DFT results

## SmCoGe (space group P4/nmm, tetragonal), fixed SmCoSi cell
PBEsol+SOC results
net magnetic moment: 1.99 μB/atom

## Mg<sub>2</sub>NiAl (space group P6<sub>3</sub>/mmc, hexagonal), uniaxially strained by +1.5% along [1-100]
PET-OMat-S (machine-learned potential) results
energy relative to the unstrained cell: 1.148 meV/atom
uniaxial stress, positive in tension: 1.429 GPa

## Zn<sub>2</sub>AlNO<sub>2</sub> (space group Cmc2<sub>1</sub>, orthorhombic)
DFT-PBEsol results
transverse speed of sound in a polycrystal: 3.506 km/s
elastic Debye temperature: 521.4 K

## CdHgSeTe (space group P3m1, trigonal)
Stillinger-Weber (force field) results
remark: without LO-TO splitting
highest zone-center phonon frequency: 239 cm-1

## C<sub>6</sub>H<sub>6</sub>N<sub>2</sub>O<sub>4</sub>S (space group Cc, monoclinic), P = 1.5 GPa
HSE06+D3 results
volume: 9.4 Å³/atom
experiment: C6H6N2O4S (Cc) at ambient pressure: volume = 10.65 Å³/atom (291 K, diffraction)

## NaLiSn<sub>2</sub>Cl<sub>6</sub> (space group R3, rhombohedral)
DFT-PBEsol results
volume: 26.1 Å³/atom

## Mn<sub>4</sub>PdPt (space group Amm2, orthorhombic)
PBEsol+DMFT results
largest lasting moment of a d shell in the paramagnet: 2.630 μB
largest instantaneous moment of a d shell: 3.108 μB

## NaLiSn<sub>4</sub>Cl<sub>10</sub> (space group I422, tetragonal)
rev-vdW-DF2 results
hole mass (harmonic mean over directions): 1.151 m_e

## VZrPt<sub>2</sub>S<sub>8</sub> (space group P3m1, trigonal)
SCAN results
density of states within about 0.4 eV of the Fermi level: 0.263 states/eV per atom
spin polarisation near the Fermi level: 69.46 %
largest spin moment on one atom: 1.384 μB

## ordered Mg<sub>0.5</sub>Zn<sub>0.5</sub>O (space group P3m1, trigonal)
PBEsol+D3 results
volume: 11.8 Å³/atom

## Rh4AuIn3 (space group P4/mmm)
DFT-r2SCAN results
formation energy: -0.36 eV/atom

## Ba<sub>2</sub>Au<sub>6</sub>Tl<sub>5</sub>In (space group Pm, monoclinic)
DFT-PBEsol results
volume: 25.0 Å³/atom

## MgGa<sub>2</sub>O<sub>4</sub> (space group Pnma, orthorhombic)
DFT-HSE06 results
calculated smallest direct gap: 4.931 eV

## CoNi<sub>2</sub>Ga (space group P4/mmm, tetragonal)
DFT-r2SCAN results
remark: without LO-TO splitting
highest zone-center phonon frequency: 281 cm-1

## Hf<sub>3</sub>Si<sub>3</sub>N<sub>8</sub> (space group C2, monoclinic)
DFT-r2SCAN results
remark: doubtful
hole mass (harmonic mean over directions): 3.554 m_e

## Cd<sub>3</sub>Zn<sub>2</sub>Se<sub>3</sub>Te<sub>2</sub> (space group R3m, rhombohedral), P = 1 GPa
DFT-PBEsol results
density of states within about 0.2 eV of the Fermi level: 0.284 states/eV per atom

## FeVO<sub>4</sub> (space group C2/m, monoclinic)
PBEsol+DMFT results
remark: not the ground state
largest lasting moment of a d shell in the paramagnet: 4.631 μB
largest instantaneous moment of a d shell: 4.667 μB

## C<sub>8</sub>H<sub>4</sub>Cl<sub>2</sub>N<sub>2</sub> (space group C2/c, monoclinic), P = 1 GPa
HSE06+D3(BJ) results
calculated band gap: 3.26 eV

## Ir8Li3MgGe4 (space group I4/mmm)
PET-OMAD-S (machine-learned potential) results
volume: 13.2 Å³/atom

## Y<sub>4</sub>SiPTeSe (space group P2/m, monoclinic)
SevenNet-0 (machine-learned potential) results
volume: 25.7 Å³/atom

## FeCo<sub>3</sub>Al<sub>2</sub> (space group P4/mmm, tetragonal), uniaxially strained by +1% along [001]
DFT-PBEsol results
net magnetic moment: 0.85 μB/atom

## BeO (space group P4<sub>2</sub>/mnm, tetragonal), uniaxially strained by -2% along [100]
Tersoff (force field) results
remark: doubtful: the cell isn't fully relaxed
volume: 7.9 Å³/atom
experiment: unstrained BeO (P42/mnm): volume = 6.97 Å³/atom (diffraction)

## Si<sub>6</sub>Sn<sub>5</sub> (space group C2/c, monoclinic)
DFT-PBEsol results
density of states within about 0.4 eV of the Fermi level: 0.462 states/eV per atom

## Ba<sub>2</sub>CdZnO<sub>2</sub>S<sub>2</sub> (space group P3m1, trigonal)
r2SCAN+rVV10 results
lattice constant a: 4.118 Å
lattice constant c: 12.18 Å
density: 5.092 g/cm³
mean distance to the nearest neighbour: 2.261 Å